DFT results

Within rMS-RPBEl, the Au_Ir defect (next to 9 Ir and 3 Ni) in Ni2Co5Ir3 (space group P3m1) (dopant: Au, 11.1%) is found to have a near-Fermi-level density of states (DOS, window half-width ≈ 0.4 eV) of 1.046 states/eV per atom, a spin polarisation in the vicinity of the Fermi level of -33.20 %, a total magnetic moment per cell of 33.1 μ_B and a highest spin moment of any atom of 1.995 μ_B. VOF2 (space group Pnn2) was studied in optPBE-vdW, where its highest spin moment of any atom equals 1.007 μ_B. a (100)-oriented SnPt2 surface (space group I4/mmm) (3.9 Å thick) was studied in hybrid DFT (HSE06), where its calculated band gap equals 0.00 eV. A neutral Co vacancy (site 2 of 3) in RuCo7Si8 (space group R3) (32-atom cell, from the pure elements) was studied in OFR2 (remark: doubtful: it includes the strain energy of another functional's geometry), where its E_form equals 1.32 eV. Within r2SCAN+SOC, a neutral Al vacancy (next to 4 N) in Al5N4As (space group Cm) (30-atom cell, from the pure elements) (remark: doubtful: it includes the strain energy of another functional's geometry) is found to have an E_form of 5.87 eV. Within DFT (r2SCAN), the (11-20) surface of InGaAl3Sb5 (space group R3m) (6.6 Å film) is found to have a CBM depth below vacuum of 4.69 eV. The (11-20) surface of CaMg5P4 (space group P-3m1) (6.3 Å film) was studied in DFT (LDA), where its calculated band gap equals 0.88 eV. Within DFT (r2SCAN), the Mo_Sc defect in NiAs-type ScTe (substituted fraction x = 1/24) is found to have a near-Fermi-level density of states (DOS, window half-width ≈ 0.4 eV) of 0.751 states/eV per atom. a (100)-oriented Ag3MnSe4 surface (space group I-42m) (5.8 Å thick) was studied in r2SCAN+rVV10 (remark: doubtful: it includes the strain energy of another functional's geometry), where its surface formation energy equals 0.49 J/m². a (11-20)-oriented Sn2AgAuCo surface (space group P3m1) (8.7 Å thick) was studied in HSE03 (remark: doubtful: it includes the strain energy of another functional's geometry), where its surface formation energy equals 0.04 J/m². In4SiGeS2Te4 (space group Amm2) was studied in DFT-PBEsol, where its V/N equals 25.7 Å³/atom. Within SCAN, an isolated sheet of ordered SnS0.25Se1.75 (space group Cm) (1-layer-thick film) (remark: doubtful) is found to have an electron effective mass of 0.33 m0. Measurements on undoped VScO4 (I41/amd) find an optical gap of 3.49 eV (77 K, lowest band of the luminescence excitation spectrum). The Vac_O⁰ defect in scheelite VScO4 (periodic cell with 24 atoms) was studied in optB88-vdW, where its calculated largest energy gap near the Fermi level equals 1.594 eV and its calculated HOMO-LUMO gap equals 0.023 eV. The (110) surface of Ta3WMo2 (space group P4/mmm) (9.0 Å film) was studied in SevenNet-0 (machine-learned potential), where its surface formation energy equals 2.69 J/m². Within DFT (r2SCAN), Hf6CN2 (space group P-31m) is found to have a unit-cell parameter a of 5.610 angstrom and a unit cell dimension c of 5.212 angstrom. The Re_In defect (site 2 of 2) in rhombohedral InSe (substituted fraction x = 1/14) was studied in rVV10, where its substitution energy equals 3.73 eV.